At the GGA-PBEsol level, PtNi2CuTi4 (P4mm, No. 99) shows a formation energy per atom of -0.42 eV/atom.

According to MGGAC, YBiO4 (I41/amd, No. 141) has a theoretical min. direct gap of 1.754 eV.

According to rVV10, CmPd3 (Pm-3m, No. 221) (+3% strain along [110], no Poisson relaxation) has a magnetic moment of 0.00 Bohr magnetons per atom.

According to r²SCAN, HfTi2Pt (Ama2, No. 40) has a N(E) within ~0.2 eV of EF of 1.164 states/eV per atom.

According to AM05, Ni2Cu3 (Immm, No. 71) ((100) in-plane biaxial strain of +2%) has a N(E) within ~0.2 eV of EF of 0.981 states/eV per atom, a degree of spin polarisation around EF of -26.48 % and a maximum atom-resolved spin moment of 0.142 μB.

At the MS0 level, Zr3CO (R-3) (on the lattice of Zr3NO) shows a theoretical Eg of 0.00 eV.

According to HSE03, Ca2GdIr (Cmcm) has a theoretical Eg of 0.00 eV.

According to HSE, CeNiAl (P-62m, No. 189) has a theoretical Eg of 0.00 eV.

According to r²SCAN, PSO (I4/mmm, No. 139) has a volume per atom of 13.5 Å³ per atom.

At the DD-RSH-CAM level, C20H14N2 (P-1, No. 2) (at 3 gigapascals) shows a theoretical Eg of 3.48 eV.

At the r²SCAN level, rhenium hexafluoride (P-31m, No. 162) shows a magnetic moment of 0.14 Bohr magnetons per atom.

According to WC, Sr5La (P4/mmm, No. 123) has a min. optical phonon freq. at Γ (imag. as negative) of 40.12 cm^-1.

According to r²SCAN, Y4GaScN6 (C2/m, No. 12) has a me* of 0.30 mₑ.

At the GGA-PBEsol level, RhNi2Cu2Al5 (P4mm, No. 99) ((001) in-plane biaxial strain of +1%) shows a N(E) within ~0.2 eV of EF of 0.367 states/eV per atom and an average in-plane stress (tensile positive) of 1.830 GPa.

At the r²SCAN level, PtMoO4 (P-1) shows a formation energy per atom of -1.34 eV/atom.

According to WC, Ag5Al4 (Immm, No. 71) has a N(E) within ~0.2 eV of EF of 0.366 states/eV per atom.

At the r²SCAN level, Pb2CdBeSe4 (P3m1, No. 156) shows a harmonic mean of the directional hole effective masses of 0.796 mₑ.

According to r²SCAN, Sr3Lu4O9 (R3) has a harmonic mean of the directional hole effective masses of 1.292 mₑ.

According to MVS, ordered SrSe0.25Te0.75 (Cmmm, No. 65) (+2.4% axial strain in the [100] direction) has a theoretical min. direct gap of 2.352 eV.

According to r²SCAN, Cd3Zn5Se4Te4 (R3m, No. 160) (-0.75% axial strain in the [0001] direction) has a theoretical min. direct gap of 0.525 eV.

According to GGA-PBEsol, InSc3O6 (Cm) has a volume per atom of 12.3 Å³ per atom.

As measured, GdFe4Al8 (I4/mmm) has a = 8.75, c = 5.01 Å (ThMn12 type, X-ray diffraction). At the PBE+U level, GdFe4Al8 (I4/mmm) shows a lattice parameter a of 8.725 angstrom and a c of 5.031 angstrom.

At the r²SCAN level, Au2AgCu2Sn2 (C2/m, No. 12) shows a formation energy per atom of 0.05 eV/atom.

According to r²SCAN, Pt4Cd2InGa (P4/mmm) has a theoretical Eg of 0.00 eV.

According to HSE, TaGa2O4 (Imma, No. 74) (constrained to the VGa2O4 lattice) has a theoretical Eg of 0.00 eV.

At the SevenNet-l3i5 (machine-learned potential) level, AgCu2TiSe4 (I-42m, No. 121) shows a c44 of 15.59 GPa, an isotropic Poisson ratio (VRH) of 0.398, a longitudinal sound velocity vl (polycrystalline) of 3.680 km/s, a transverse sound velocity vt of the polycrystalline aggregate of 1.516 km/s and a ΘD (elastic) of 177.7 K.

At the GGA-PBEsol level, Cs2WBr4I2 (I4/mmm) shows a formation energy per atom of -1.12 eV/atom.

According to rSCAN, PtIrCu2Al6 (P3m1) has a theoretical Eg of 0.00 eV.

According to EAM (force field), Co4NiPd3 (R-3m) has a c44 of 51.89 GPa, an isotropic Poisson ratio (VRH) of 0.348, a longitudinal sound velocity vl (polycrystalline) of 5.035 km/s, a transverse sound velocity vt of the polycrystalline aggregate of 2.432 km/s and a ΘD (elastic) of 348.4 K.

Experimentally, Te (P3121) has a band gap of 0.34 eV (at 10 K, by optical absorption, on a single crystal). At the HSE level, tellurium (P3121, No. 152) (+1.2% axial strain in the [0001] direction) shows a theoretical min. direct gap of 0.890 eV, an elastic strain energy of 0.689 meV per atom and a uniaxial stress σ (positive in tension) of 0.482 GPa.

According to EAM (force field), Co4NiCu3 (R-3m, No. 166) has a min. optical phonon freq. at Γ (imag. as negative) of 122.1 cm^-1.

According to r²SCAN, ScHfGa4 (F-43m) has a theoretical Eg of 0.00 eV.